Simulation summary

| Formula | Symmetry | System | experimental value | Functional | Remark | Result |
|---|---|---|---|---|---|---|
| tantalum disulfide | Pa-3 | - | TaS2 (phase not stated): density 6.86 g/cm³ | r²SCAN+D3(BJ) | - | mass per unit volume 7.401 g/cm3; mean NN distance 2.473 angstrom; cell parameter a 6.036 angstrom; shortest interatomic distance involving Ta 2.473 angstrom |
| CoCd | P6/mmm | spins 120° order | - | BLYP | - | electronic density of states near the Fermi level (within about 0.2 eV) 1.393 states/eV per atom; largest single-site spin moment (m_max) 1.006 μB; total energy relative to the calculation initialised with parallel magnetic moments 180.7 meV per Co atom |
| Ti₃Ni₄ | I4/mmm | - | Ti3Ni4 (R-3): volume 13.23 Å³/atom (diffraction) | r2SCAN meta-GGA | - | atomic volume 13.0 Å^3/atom |
| C₂₂H₁₅Br₂O₆P | P1 | - | - | HSE06+D3(BJ) | doubtful | m_e* 3.99 m₀ |
| Ag₄Mg₅Tl | P4/mmm | (001) in-plane biaxial strain of +3% | - | DFT-LDA | - | electronic density of states near the Fermi level (within about 0.2 eV) 0.318 states/eV per atom |
| low cristobalite (silica) | - | - | - | rMS-RPBEl | - | directionally averaged hole effective mass (harmonic mean) 1.664 m₀ |
| Ti5Ni6Al | Immm | - | - | MACE-MPA-0 (machine-learned potential) | - | E_form -0.42 eV/atom |
| Hf₇Rh₆ | R-3m | - | - | PBEsol+DMFT | - | highest long-lived on-site d-electron moment in the paramagnetic (PM) phase 0.024 μB; largest unscreened (instantaneous) d-shell local moment 1.235 μB; mass enhancement m*/m 1.029 |